Compound & Symmetry & System & Functional & Cell volume per atom [Å³/atom] & measured \\
\hline
Cs$_{2}$AuInBr$_{6}$ & #139 & - & MACE-MPA-0 (machine-learned potential) & 39 & - \\
Zr$_{2}$CoNiIn & #65 & -1.5% biaxial strain in the (001) plane & PET-OMat-S (machine-learned potential) & 17 & - \\
CdSnPAs & #160 & - & PBEsol & 27 & - \\
CdZnTe$_{2}$ & #115 & -1.5% uniaxial strain along [100] & PBE & 33 & - \\
NiAlCo & #156 & - & PBEsol & 11 & - \\
Co$_{2}$ZrSi$_{2}$ & #139 & -0.75% uniaxial strain along [110] & PBEsol & 13 & - \\
hexagonal La2O2S & P-3m1 & - & PBEsol & 19 & volume = 19.70 Å³/atom (diffraction) \\
zabuyelite (Li$_{2}$CO$_{3}$) & - & +0.8% biaxial strain in the (001) plane & PBEsol & 10 & unstrained Li2CO3 (C2/c): volume = 9.88 Å³/atom (diffraction) \\
cubic Laves phase SrPd$_{2}$ & - & - & RPBE & 21 & volume = 19.77 Å³/atom (diffraction) \\
wurtzite AlN & P63mc & at 10 GPa & PBEsol & 10 & AlN (P63mc) at ambient pressure: volume = 10.43 Å³/atom (diffraction) \\
InSb & #59 & -1.5% uniaxial strain along [100] & PBE & 28 & unstrained InSb (F-43m): volume = 33.85 Å³/atom (diffraction) \\
Sc$_{5}$InN$_{6}$ & #65 & -0.75% biaxial strain in the (100) plane & PET-OMAD-S (machine-learned potential) & 11 & - \\
α-PbO2-type MgH$_{2}$ & - & -1% biaxial strain in the (001) plane & SevenNet-l3i5 (machine-learned potential) & 10 & unstrained MgH2 (P42/mnm): volume = 10.27 Å³/atom (diffraction) \\
Co$_{3}$Ag & #44 & - & MACE-MPA-0 (machine-learned potential) & 13 & - \\
B$_{4}$AlNP$_{4}$ & #160 & - & PET-OMat-S (machine-learned potential) & 12 & - \\
Si$_{7}$C & #215 & - & PBEsol & 17 & - \\
CdHgCa$_{2}$S$_{4}$ & #156 & - & r2SCAN & 28 & - \\
NbTiSi$_{4}$ & #12 & -0.75% biaxial strain in the (001) plane & LDA & 14 & - \\
InAlP$_{2}$ & #115 & -1% biaxial strain in the (001) plane & PET-OMAD-S (machine-learned potential) & 23 & - \\
Mn$_{3}$Al & #139 & -1% biaxial strain in the (001) plane & optB86b-vdW & 12 & - \\
In$_{2}$Ga$_{6}$Se$_{5}$S$_{3}$ & #156 & -0.8% uniaxial strain along [11-20] & SevenNet-0+D3(BJ) (machine-learned potential) & 25 & - \\
Sr$_{2}$YInTe$_{5}$ & #36 & - & r2SCAN & 35 & - \\
Ir$_{2}$AgCuAl$_{12}$ & #156 & at 10 GPa & r2SCAN & 15 & - \\
GaAl$_{3}$N$_{4}$ & #215 & +1.6% biaxial strain in the (001) plane & PBEsol & 11 & - \\